DFT results

## spinel MnCr2O4, lattice fixed to that of CuCr2O4
PBEsol results
net magnetization: 0.1 Bohr magnetons per atom
measured: unstrained MnCr2O4 (spinel, Fd-3m): saturation moment per atom 0.171 μB (4 K)

## CoAuAg6In4 in Cm, No. 8
PBEsol results
net magnetization: 0.1 Bohr magnetons per atom

## FeCo2Ni in P4mm
PBE results
net magnetization: 1.6 Bohr magnetons per atom

## Ti2TaVO8 in Pmm2, No. 25, +3% shear deformation between [100] and [001]
PBE results
net magnetization: 0.1 Bohr magnetons per atom

## ReTe2 in P-3m1, No. 164
SCAN results
net magnetization: 0.4 Bohr magnetons per atom

## ReCl6 in R-3, No. 148, at 4 GPa
PBEsol results
net magnetization: 0.1 Bohr magnetons per atom

## IrCo3 in Pm-3m, No. 221, lattice fixed to that of TaCo3
PBEsol results
remark: doubtful
net magnetization: 1.3 Bohr magnetons per atom

## Li3MnNi4O8 in C2/m, No. 12
r2SCAN results
net magnetization: 0.0 Bohr magnetons per atom

## Pb2FeTaO6 in P4/mmm, No. 123
PBE results
remark: not the ground state
net magnetization: 0.4 Bohr magnetons per atom

## Fe3GaBi in R-3m, No. 166, (0001)-plane biaxial strain: +1.6%
PBE results
net magnetization: 1.3 Bohr magnetons per atom

## Cu2CdGeO4 in P-3m1, No. 164, lattice fixed to that of Cu2PbGeO4
PBEsol results
net magnetization: 0.1 Bohr magnetons per atom

## WMn2Al in Fm-3m, No. 225
PBEsol results
net magnetization: 0.2 Bohr magnetons per atom

## CoAl2O4 in Fd-3m, No. 227
r2SCAN results
remark: not the ground state
net magnetization: 0.4 Bohr magnetons per atom

## PbCaFeTaO6 in F-43m, No. 216
LAK results
net magnetization: 0.2 Bohr magnetons per atom

## Nb2TiMoO8 in Cm, No. 8
LDA results
remark: not the ground state
net magnetization: 0.0 Bohr magnetons per atom

## VTe2, sheet
HSE06 results
net magnetization: 0.4 Bohr magnetons per atom

## α-Cr2O3, at 5 GPa
PBE results
net magnetization: 0.0 Bohr magnetons per atom

## VO2 in I4_1/amd, No. 141, at 3 GPa
PBE+U results
net magnetization: 0.3 Bohr magnetons per atom

## MnFeAlAs in P21, +2% uniaxial strain along [100]
WC results
net magnetization: 0.8 Bohr magnetons per atom

## Al3V2As3 in R32, No. 155
PBEsol results
net magnetization: 0.3 Bohr magnetons per atom

## C14 Laves phase NbFe2 in P63/mmc
PBEsol results
remark: doubtful
net magnetization: 0.1 Bohr magnetons per atom

## Mg2VP2O9 in I4cm, No. 108
r2SCAN results
net magnetization: 0.1 Bohr magnetons per atom

## ThCr2Si2-type Co2TlS2
PBEsol results
net magnetization: 0.4 Bohr magnetons per atom
measured: net moment 0.328 μB/atom (from the saturation magnetisation)

## MnFe3N in Pm-3m, No. 221
LDA results
net magnetization: 2.0 Bohr magnetons per atom